Q: What does SevenNet-0 (machine-learned potential) give for a 2D form of MoReSe₄ (+1.6% in-plane uniaxial strain perpendicular to the shortest lattice vector)?
A: The E_strained − E_unstrained is 1.179 meV atom⁻¹ and the uniaxial stress (tension positive) is 0.744 N/m.

Task: estimate the GGA-PBE result for Li₂TaNbO₆ (space group No. 146).
Answer: harmonic mean of the directional hole effective masses 2.125 mₑ

Task: estimate the PBE+D3(BJ) result for AlBNP (space group No. 187) ((0001) biaxial strain, ε = -1%).
Answer: volume 13.8 Å^3/atom

Task: estimate the PBE+D3(BJ) result for rock-salt LiCl (space group Fm-3m) (-2% biaxial strain in the (001) plane).
Answer: volume 15.5 Å^3/atom
In the lab, unstrained LiCl (Fm-3m) shows a volume of 17.00 Å³/atom (diffraction).

Q: What does r²SCAN give for ZnCdSSe (space group No. 6)?
A: The volume is 24.0 Å^3/atom.

Q: What does EAM (force field) give for WMo₃ (space group No. 12) (Immm-type ordering)?
A: The energy relative to the ordered P2/m structure is 1.703 meV atom⁻¹.

Task: estimate the mBJ result for PbZrO₃ (space group No. 62).
Answer: calculated smallest valence-to-conduction band gap at the same k-point 3.605 eV

Task: estimate the GGA-PBEsol result for NiPd (space group No. 187).
Answer: c-axis Drude plasma frequency 6.071 eV, orientationally averaged ρλ figure of merit 5.271 10⁻¹⁶ Ω m², basal-plane resistivity scaling figure of merit (ρ0λ) 5.639 10⁻¹⁶ Ω m², (ρλ)_c 4.662 10⁻¹⁶ Ω m², ν (Hill average) 0.360 and vL (polycrystal) 5.199 km s⁻¹

Task: estimate the GGA-PBEsol result for YScAuGa (space group No. 215).
Answer: density 8.117 g/cm^3, average distance from each atom to its closest neighbor 2.953 Å and length of lattice vector a 6.895 Å

Q: What does MACE-MPA-0 (machine-learned potential) give for HfVO₄ (space group No. 113) (+2% (001) biaxial strain, out-of-plane dimension fixed)?
A: The E_strained − E_unstrained is 9.356 meV atom⁻¹ and the mean in-plane stress (negative in compression) is 5.658 GPa.

Task: estimate the GW (G₀W₀@PBE) result for Ru₄Ge₃C (space group No. 146) (ε = +1.5% along [0001], all other strain components zero) (remark: doubtful: the step to a band edge, which was taken from another method's bands, may not hold here).
Answer: calculated smallest valence-to-conduction band gap at the same k-point 0.309 eV

Q: What does GGA-PBEsol give for Co₂Ni₃Cu₃ (space group No. 99) (remark: doubtful)?
A: The average DOS within approximately ±0.2 eV of the Fermi level is 1.058 states/eV per atom.

Q: What does r²SCAN give for TaS₂ (space group No. 205)?
A: The average DOS within approximately ±0.4 eV of the Fermi level is 0.811 states/eV per atom.

Task: estimate the AM05 result for CoNiO₂ (space group No. 10) (+2.4% (100) biaxial strain, out-of-plane dimension fixed).
Answer: largest local spin magnetic moment μ_spin 2.423 μ_B

Task: estimate the rigid-ion Morse (force field) result for CaMgFe₄O₈ (space group No. 160).
Answer: softest optical mode frequency at q = 0 (negative if unstable) 147.8 cm-1

Task: estimate the MACE-MPA-0 (machine-learned potential) result for ZnMn₅Ir₂ (space group No. 38).
Answer: bulk modulus K 94 GPa

Q: What does PET-OMat-S (machine-learned potential) give for Ta₂Nb₃N₅ (space group No. 12) (pressurized to 8 GPa)?
A: The volume is 10.7 Å^3/atom.

Task: estimate the GGA-PBE result for SnGeSi₂O₈ (space group No. 44).
Answer: calculated band gap 2.59 eV

Task: estimate the PBE0 result for TiO₂ (space group No. 154).
Answer: calculated smallest valence-to-conduction band gap at the same k-point 5.900 eV
When TiO2 (anatase, I41/amd) is measured, the smallest direct gap is 3.5 eV.

Task: estimate the GGA-PBE result for ZrVSi (space group No. 129).
Answer: volume 16.4 Å^3/atom
When it is measured, the volume is 16.41 Å³/atom (diffraction).

Q: What does GGA-PBE give for Pt3Zn3SnSb (space group Pmm2) (+0.75% biaxial strain in the (100) plane)?
A: The volume is 17.5 Å^3/atom.

Task: estimate the CHGNet 0.3.0 (machine-learned potential) result for MgSn₅O₆ (space group No. 8) ([010] axis strained uniaxially by +1.6%).
Answer: volume 20.0 Å^3/atom

Task: estimate the PBE+D3(BJ) result for Mo3ReS8 (space group Pm) (+0.8% biaxial strain in the (001) plane).
Answer: length of lattice vector a 5.507 Å, length of lattice vector b 3.163 Å, unit cell dimension c 12.06 Å, density 5.844 g/cm^3, average distance from each atom to its closest neighbor 2.394 Å and shortest Mo nearest-neighbour distance 2.399 Å

Task: estimate the PET-OMat-S (machine-learned potential) result for V₄Co₄SnSi₃ (space group No. 215).
Answer: ΔEf -0.40 eV per atom

Q: What does r²SCAN+rVV10 give for epsilon-MoO₃ ([010] axis strained uniaxially by +1.6%) (remark: without LO-TO splitting)?
A: The top zone-centre optical mode is 1046 cm-1.
As measured, unstrained MoO3 (alpha, orthorhombic layered, Pnma) has a highest zone-centre phonon of 992 cm⁻¹ (300 K, micro-Raman).

Q: What does GGA-PBE give for alpha-quartz BeF₂ (space group No. 152)?
A: The conduction-band effective mass is 0.66 mₑ.

Task: estimate the GGA-PBE result for In6GeS (space group P-6m2) (at 2 GPa).
Answer: relative volume change -6.405 %

Q: What does SCAN give for Ti3V2Ge3 (space group P63/mcm) (remark: doubtful: it includes the strain energy of another functional's geometry)?
A: The ΔEf is -0.71 eV per atom.

Task: estimate the GGA-PBEsol result for Ga₇Te₁₀ (space group No. 155) (pressurized to 8 GPa).
Answer: calculated band gap 0.49 eV

Q: What does PET-OMat-S (machine-learned potential) give for SnSi3 (space group P-3m1) (-1% biaxial strain in the (10-10) plane)?
A: The softest optical mode frequency at q = 0 (negative if unstable) is 46.85 cm-1.

Q: What does MACE-MPA-0 (machine-learned potential) give for BaGaSnH (space group P3m1) (remark: without LO-TO splitting)?
A: The top zone-centre optical mode is 1122 cm-1.

Task: estimate the optB88-vdW result for LaIr₂Si₂ (space group No. 129) ([001] axis strained uniaxially by +1%) (remark: doubtful).
Answer: average DOS within approximately ±0.2 eV of the Fermi level 0.599 states/eV per atom